First-principles data

(111) face of diamond strained by −1% with two-thirds of its sites occupied by fluorine and one-third by hydrogen by LDA (remark: counted from the hydrogen-terminated face) -> change in surface stress -0.801 N/m
tetragonal boron thiophosphate (I-4, #82) by G0W0@r²SCAN -> smallest direct quasiparticle gap from G0W0 on top of r2SCAN 3.85 eV, energy of the minimum direct gap above E_g in r²SCAN-based G₀W₀ 0.00 eV; vs experiment: BPS4 (alloy, Ibam): band gap = 3.3 eV (UV-vis-NIR spectroscopy)
TlSn2Br5 (I4/mcm), In on Sn's site by r²SCAN+rVV10, against HSE06's band edges -> depth ΔE of the deepest defect level from the closer of E_c and E_v 1.30 eV, donor level below the CBM 1.70 eV, E_A − E_V 1.30 eV
cubic (3C) BN layer with a thickness of 20 µm and a doping density of 2.5 × 10¹⁵ cm⁻³ by PBE bands corrected to HSE06 with PBE electron-phonon scattering, in energy-diffusion and device equations -> V_BD 6370 V
tetragonal KH4F5 (I-42m, #121), (101) surface by r²SCAN+rVV10 -> IP 9.83 eV
tetragonal W2ReSi2 (I4/mmm, #139) by a learned potential, on a structure that the potential relaxed and DFT didn't -> volume after relaxation with a machine-learning interatomic potential instead of DFT 14.07 Å3/atom, MLIP formation energy (MLIP-relaxed structure, no DFT relaxation) -0.098 eV per atom, machine-learned force field energy above the hull of competing phases (MLFF-optimised geometry, not optimised by DFT) 135 meV/atom
orthorhombic K2CuNbSe4 (Fddd, #70) by hybrid DFT (HSE06) -> calculated electronic band gap 1.88 eV
Cs2BiF5 (Cmcm) by DFT (r2SCAN) -> magnetic moment 0.00 μB per atom
cubic WSeBr (F-43m, #216) by hybrid DFT (HSE06) -> calculated electronic band gap 1.83 eV
monoclinic Ba5Cd4Zn6O15 (C2/m, #12) by DFT (r2SCAN) -> magnetic moment 0.00 μB per atom
orthorhombic Mg3PN (Pnma, #62) by r²SCAN+rVV10 -> calculated min. direct gap 2.03 eV
MgO: MgO with 1 C and 2 O added, and 2 Mg removed, in charge state −2, structure 367bcf by PBEsol -> E_rel (start = 0) -2.22 eV